Simulation summary

1. Cs2LiMnF6 (C2): the learned potential PET-OMATPES, at its own relaxed structure and not DFT's equilibrium volume predicted by a machine-learned interatomic potential 17.44 A^3/atom, MLIP formation energy (MLIP-relaxed structures) -3.002 eV atom⁻¹, energy relative to competing phases from a machine-learning potential at its own optimized geometries 77 meV/atom
2. Ti2Cu2S (No. 38): the learned potential PET-MAD, at its own relaxed structure and not DFT's equilibrium volume predicted by a machine-learned interatomic potential 13.94 A^3/atom, MLIP formation energy (MLIP-relaxed structures) -0.562 eV atom⁻¹, energy relative to competing phases from a machine-learning potential at its own optimized geometries 182 meV/atom
3. Cs3NiO6 (No. 8): the learned potential PET-OMATPES, at its own relaxed structure and not DFT's equilibrium volume predicted by a machine-learned interatomic potential 22.71 A^3/atom, MLIP formation energy (MLIP-relaxed structures) -1.055 eV atom⁻¹, energy relative to competing phases from a machine-learning potential at its own optimized geometries 37 meV/atom
4. KCd4As3 (No. 38): the learned potential PET-MAD, at its own relaxed structure and not DFT's equilibrium volume predicted by a machine-learned interatomic potential 27.36 A^3/atom, MLIP formation energy (MLIP-relaxed structures) -0.324 eV atom⁻¹, energy relative to competing phases from a machine-learning potential at its own optimized geometries 29 meV/atom [expt.: KCd4As3 (R-3m): volume 25.91 Å³/atom (200 K, diffraction)]